Compound	Symmetry	Case	expt.	Theory	Remark	Result
NaCoNbO4	P4_322	-	-	PBE+U	-	ΔEf -2.35 eV per atom
Pb2ZrHfO6	Fm-3m	-	-	DFT (PBEsol)	-	volume per atom 14.0 Å3/atom
ordered Ga0.5Al0.5Sb0.25P0.25As0.5	Ama2	-	-	TPSS	doubtful: it includes the strain energy of another functional's geometry	total energy with respect to the Fmm2-ordered phase 12.12 meV atom⁻¹
PTaC2	P3m1	-	-	PBE+D3(BJ)	-	volumetric mass density 7.515 g cm⁻³; mean NN distance 1.942 Å; lattice parameter a 3.113 Å; length of lattice vector c 18.64 Å; average distance from the P site to its first coordination shell 1.881 Å
Zr3CN	R3c	(0001)-plane biaxial strain: +3.6%	-	DFT (PBE)	-	strain perpendicular to the (0001) plane -2.134 %
Pb3S2Se	I4/mmm	-	-	PET-OMAD-S (machine-learned potential)	-	VRH shear modulus G 23.88 GPa; modulus of elasticity (Hill average) 62.01 GPa; stiffness matrix element C11 83.05 GPa; stiffness matrix element C12 59.77 GPa; stiffness matrix element C13 11.12 GPa; stiffness matrix element C33 131.3 GPa
HfCl4	P2/c	(001)-plane biaxial strain: +0.75%	-	DFT-LDA	-	elastic strain energy 0.275 meV atom⁻¹; mean in-plane normal stress in the tension-positive convention 0.215 GPa
H4SnN2F2	C2/m	-	-	DFT-LDA	-	conduction-band effective mass 0.39 m_0
zincblende CdSe	F-43m	(001)-plane biaxial strain: -1%	unstrained CdSe (zincblende, F-43m): zone-centre TO phonon = 169 cm⁻¹ (300 K)	DFT (PBEsol)	without LO-TO splitting	highest phonon wavenumber at q = 0 (without LO–TO splitting) 171 cm^-1
NaCsSe	P4/nmm	-	volume = 33.56 Å³/atom (diffraction)	revPBE	-	volume per atom 43.7 Å3/atom
beta-Ge3N4	-	-	-	MACE-MPA-0 (machine-learned potential)	-	volume per atom 12.7 Å3/atom
TiNbNi4	F-43m	-	-	MACE-MPA-0 (machine-learned potential)	-	VRH shear modulus G 81.87 GPa; modulus of elasticity (Hill average) 215.0 GPa; stiffness matrix element C11 281.1 GPa; stiffness matrix element C12 146.6 GPa; stiffness matrix element C44 93.41 GPa
InSb	Cmcm	-	InSb (F-43m): formation enthalpy = -34.1 kJ/mol (298 K, tin solution calorimetry)	DFT (PBE)	-	ΔEf -0.01 eV per atom
InBNP	P3m1	-	-	PET-MAD-S 1.6+D3(BJ) (machine-learned potential)	-	volume per atom 13.7 Å3/atom
In4NPAs2	P-42m	-	-	PET-OMat-S (machine-learned potential)	-	ΔEf -0.06 eV per atom
α-SnSe	Pnma	-	-	LDA (VWN)	-	conduction-band effective mass 0.14 m_0
Co5Pd	P-3m1	-	-	EAM (force field)	-	stiffness matrix element C44 58.36 GPa; Poisson's ratio (Voigt–Reuss–Hill average) 0.352; polycrystalline longitudinal sound velocity 5.313 km s⁻¹; aggregate shear-wave velocity VS 2.538 km s⁻¹; Debye temperature from elastic wave velocities 372.3 K
Ni2In-type Rb2S	P6_3/mmc	-	-	DFT (PBEsol)	-	lowest zone-center optical phonon frequency (negative if imaginary) 25.45 cm^-1; mean electronic dielectric constant ε∞ 3.932; mean long-wavelength refractive index 1.983; signed birefringence (nε − nω) -0.050
AlVO4	I4_1/a	-	-	hybrid DFT (HSE06)	-	computed minimum direct energy gap 3.548 eV
Mg2Cd2Zn3Se7	R3m	-	-	DFT (PBE)	-	conduction-band effective mass 0.10 m_0
monoclinic In2Ge2O7	-	-	band gap = 4.43 eV	HSE06@PBE	-	computed band gap Eg 3.49 eV
AlV3O6	R3	-	-	SevenNet-0 (machine-learned potential)	-	volume per atom 10.3 Å3/atom
wurtzite BAs	P6_3mc	(0001)-plane biaxial strain: +1.2%	unstrained BAs (zinc blende, F-43m): smallest direct gap = 4.12 eV (300 K, spectroscopic ellipsometry)	GW (G₀W₀@PBE)	-	computed minimum direct energy gap 2.451 eV
Ge3Sn	P-4m2	-1.2% uniaxial strain along [110]	-	TPSS	-	mean density of states in a window of roughly ±0.2 eV centred on EF 0.057 states/eV per atom; elastic strain energy 0.783 meV atom⁻¹; longitudinal stress in uniaxial tension (+) or compression (−) -0.776 GPa